According to rev-vdW-DF2, Al substituting for Ge in GeSb2S4 (space group R3m) (1 in 4) has a lattice parameter a of 3.880 angstrom, a unit-cell parameter c of 37.92 angstrom, a ⟨d_NN⟩ (dopant site, 3-fold coordination) of 2.234 angstrom and a relative change in mean atomic volume of 1.527 %.

At the MACE-MPA-0 (machine-learned potential) level, Zn4Ge2SnSiN8 (space group P1, No. 1) shows a bulk modulus B_0 of 163 GPa.

At the DFT-PBEsol level, the (11-20) surface of Zn4SSe3 (space group R3m, No. 160) (d_slab = 7.9 Å) shows an electron affinity χ of 3.74 eV.

According to DFT-PBEsol, beta1-PdZn has a lattice parameter a of 2.865 angstrom and a unit-cell parameter c of 3.339 angstrom. Experiment gives it a = 2.899, c = 3.346 Å (diffraction).

According to DFT-PBEsol, TaC (space group Amm2, No. 38) has a mean density of states in a window of roughly ±0.4 eV centred on E_F of 0.742 states/eV per atom.

At the AM05 level, the (11-20) surface of NbSiC2 (space group R3m, No. 160) (d_slab = 6.4 Å) (remark: doubtful: it includes the strain energy of another functional's geometry) shows a specific surface energy of 1.93 J/m^2.

According to DFT-PBEsol, gold at the copper position in Mg3CuO4 (space group Pm-3m, No. 221) (on 1 of 4 sublattice sites) has a mean density of states in a window of roughly ±0.4 eV centred on E_F of 0.145 states/eV per atom.

At the PET-OMat-S (machine-learned potential) level, gallium at the silicon position (next to 4 Co) in Co3NiSi8 (space group Pmmm, No. 47) (on 1 of 16 sublattice sites) shows a substitution energy E_sub of 0.56 eV.

At the DFT-PBEsol level, Hg2As3I (space group C2/c, No. 15) shows a lowest zone-centre optic mode frequency (negative when imaginary) of 23.86 cm⁻¹.

At the DFT (r2SCAN) level, a neutral C interstitial in Zr2CN (space group P4/mmm) (32-atom cell, from the pure elements) shows a formation energy E_f of 4.56 eV.

According to PBE+D3, a neutral copper-site vacancy in AlCu (space group P4/mmm, No. 123) (32 atoms per supercell) has a mean density of states in a window of roughly ±0.4 eV centred on E_F of 0.298 states/eV per atom.

At the GW (G0W0@PBEsol) level, YAlO3 (space group R-3c, No. 167) shows a calculated band gap of 7.24 eV.

At the RPBE+D3 level, the (11-20) surface of Al3P2As (space group P3m1, No. 156) (d_slab = 9.9 Å) shows an electron affinity χ of 4.51 eV.

At the PET-OMat-S (machine-learned potential) level, a neutral P vacancy (next to 1 Ga and 3 In) in In2GaAlP4 (space group R3m) (32-atom cell, from the pure elements) shows a formation energy E_f of 1.99 eV.

At the PET-MAD-S 1.6+D3(BJ) (machine-learned potential) level, the (11-20) surface of SrPbF4 (space group R-3m, No. 166) (d_slab = 6.3 Å) shows a specific surface energy of 0.61 J/m^2.

At the DFT-PBE level, the (10-10) surface of In6SbAs2P3 (space group P31m, No. 157) (d_slab = 13.0 Å) shows an electron affinity χ of 4.20 eV.